First-principles data

Compound & Symmetry & Case & Functional & V/N [Å³ per atom] & measured \\
\hline
In & Fm-3m, No. 225 & - & DFT-LDA & 24.5 & In (I4/mmm): volume 25.49 Å³/atom (diffraction) \\
B2 RhAl & Pm-3m & at 3 GPa & rSCAN & 13.1 & - \\
K$_{2}$AgCoF$_{6}$ & Fm-3m, No. 225 & - & MACE-MPA-0 (machine-learned potential) & 16.3 & - \\
tetragonal SrC$_{2}$ & I4/mmm, No. 139 & ε_[110] = +3%, uniaxial & DFT (PBE) & 19.7 & unstrained SrC2 (I4/mmm): volume 19.09 Å³/atom (diffraction) \\
Pb2ZrTiO6 & P4mm & +1% biaxial strain in the (001) plane & DFT-LDA & 13.1 & - \\
Ge$_{2}$Si$_{5}$C$_{5}$ & P3m1, No. 156 & under 0.5 GPa & rev-vdW-DF2 & 12.5 & - \\
HfTi$_{3}$N$_{4}$ & C2/m, No. 12 & under biaxial strain of +1.2% in the (100) plane & SevenNet-0 (machine-learned potential) & 10.3 & - \\
MgCu2O3 & Cmc21 & - & MACE-MPA-0 (machine-learned potential) & 11.9 & MgCu2O3 (Pmmn): volume 9.94 Å³/atom (diffraction) \\
Rh$_{5}$Ni & P-6m2, No. 187 & - & PET-OMat-S (machine-learned potential) & 13.7 & - \\
Ti8Al4CN3 & P-3m1 & - & r2SCAN meta-GGA & 13.3 & - \\
BaSrFe$_{4}$Se$_{6}$ & Amm2, No. 38 & non-spin-polarized & DFT (PBE) & 22.3 & - \\
In3GaAsSb3 & Pmm2 & - & DFT (PBEsol) & 31.5 & - \\